{"formula": "CrCo2", "sg": "Cmcm", "case": "(0 0 1) facet, 7.8 Å thin film", "xc": "PBEsol", "remark": "doubtful", "magnetization M [μB/atom]": 0.19}
{"formula": "Tb2Pd2In", "sg": "P4/mbm", "xc": "HSE06", "magnetization M [μB/atom]": 2.49, "experiment": "saturation moment per atom 3.82 μB (in a saturating field, 2 K, magnetisation up to 14 T along the easy c axis)"}
{"formula": "VIn3O6", "sg": "R3", "xc": "PBEsol", "magnetization M [μB/atom]": 0.19}
{"formula": "Pu2Ni2In", "sg": "P4/mbm", "case": "(1 0 0) facet, 3.5 Å thin film", "xc": "r2SCAN", "remark": "not the ground state", "magnetization M [μB/atom]": 2.24}
{"formula": "Rh2O3(II)-type ferric oxide", "case": "(1 0 0) facet, 3.4 Å thin film", "xc": "HSE06", "magnetization M [μB/atom]": 2.00}
{"formula": "Co3PtNi3", "sg": "P6_3/m", "case": "(0001) facet, 10.2 Å thin film", "xc": "PBEsol", "magnetization M [μB/atom]": 1.11}
{"formula": "CsCeS2", "sg": "R-3m", "xc": "vdW-DF-cx+SOC", "magnetization M [μB/atom]": 0.24}
{"formula": "LaY2Fe4Ni5", "sg": "C2", "xc": "r2SCAN", "magnetization M [μB/atom]": 0.92}
{"formula": "RuRhCr2P4", "sg": "Pm", "xc": "PBEsol", "remark": "not the ground state", "magnetization M [μB/atom]": 0.20}
{"formula": "melilite-type Ba2CuGe2O7", "case": "(1 0 0) facet, 4.2 Å thin film", "xc": "SOGGA", "magnetization M [μB/atom]": 0.08}
{"formula": "CoNiGe", "sg": "Pmc21", "case": "(110) surface, 10.0 Å film", "xc": "r2SCAN+rVV10", "magnetization M [μB/atom]": 0.46}
{"formula": "V3InO6", "sg": "R3", "xc": "HSE06", "magnetization M [μB/atom]": 0.60}
{"formula": "Fe2Pt2Ni3", "sg": "I4/mmm", "case": "(0 0 1) facet, 12.4 Å thin film", "xc": "BEEF-vdW", "magnetization M [μB/atom]": 1.19}
{"formula": "GdMn2Si2", "sg": "I4/mmm", "case": "(1 0 0) facet, 7.7 Å thin film", "xc": "r2SCAN", "magnetization M [μB/atom]": 2.95}
{"formula": "RuIr2Co", "sg": "I4/mmm", "xc": "BLYP", "magnetization M [μB/atom]": 0.10}
{"formula": "SrMnGe", "sg": "P4/nmm", "case": "(1 0 0) facet, 7.9 Å thin film", "xc": "HSE12", "magnetization M [μB/atom]": 1.23}
{"formula": "Mn3CoNi4Al8", "sg": "I4/mmm", "xc": "r2SCAN", "remark": "doubtful", "magnetization M [μB/atom]": 0.47}
{"formula": "LaMoO4", "sg": "I4_1/amd", "xc": "MS0", "magnetization M [μB/atom]": 0.17}
{"formula": "Co3Zn", "sg": "R-3m", "xc": "HISS", "magnetization M [μB/atom]": 1.38}
{"formula": "RuCo2GeSi2", "sg": "P4mm", "case": "(1 1 0) facet, 8.1 Å thin film", "xc": "PBEsol", "magnetization M [μB/atom]": 0.02}
{"formula": "CoAs2O6", "sg": "P-31m", "case": "(10-11) facet, 6.1 Å thin film", "xc": "EV93", "remark": "not the ground state", "magnetization M [μB/atom]": 0.33}
{"formula": "Co2PtNi2Al5", "case": "slab model of the (101) surface, film thickness ~8 Å, plane indexed on the ordered lattice, Fe replacing the outermost Al atoms", "xc": "PBEsol", "magnetization M [μB/atom]": 0.35}
{"formula": "Ti4NiCo", "sg": "P4/mmm", "xc": "SOGGA", "magnetization M [μB/atom]": 0.06}
{"formula": "Ni2Cu", "sg": "I4_1/amd", "case": "(0 0 1) facet, 10.5 Å thin film", "xc": "r2SCAN", "magnetization M [μB/atom]": 0.40}